CrNbS2Se2 (space group P2/m, No. 10) was studied in LDA, where its theoretical band gap equals 0.00 eV.

TiWTaC3 (space group C2/m) was studied in PET-OMat-S (machine-learned potential), where its formation energy equals -0.51 eV/atom.

ScVBr6 (space group P-31m, No. 162) was studied in vdW-DF-cx, where its density of states within about 0.2 eV of the Fermi level equals 0.744 states/eV per atom, its spin polarisation near the Fermi level equals 100 % and its largest spin moment on one atom equals 1.848 μB.

VGeSi (space group Fdd2, No. 43) (uniaxial strain ε = +0.75% along [100]) was studied in SCAN, where its density of states within about 0.2 eV of the Fermi level equals 0.555 states/eV per atom.

Au4Ag (space group C2/m, No. 12) (uniaxial strain ε = +1% along [010]) was studied in PET-OMAD-S (machine-learned potential), where its energy relative to the unstrained cell equals 0.424 meV/atom and its uniaxial stress, positive in tension equals 0.752 GPa.

Within rev-vdW-DF2, B2NSb (space group P-6m2, No. 187) is found to have a density of 4.157 g/cm³, a mean distance to the nearest neighbour of 1.944 Å, a lattice constant a of 3.367 Å and a mean distance from the Sb site to its 3 nearest neighbours of 1.944 Å.

Within PBEsol, BeGeCTe (space group I212121, No. 24) (at the lattice parameters of BeSnCTe) (remark: doubtful) is found to have a density of states within about 0.2 eV of the Fermi level of 0.172 states/eV per atom.

When PbCl2 (Pnma) is measured, the band gap is 4.86 eV (probably a direct gap, at an unstated temperature, from optical spectra, on microcrystals embedded in NaCl). Within HSE06, orthorhombic PbCl2 is found to have a theoretical band gap of 4.84 eV.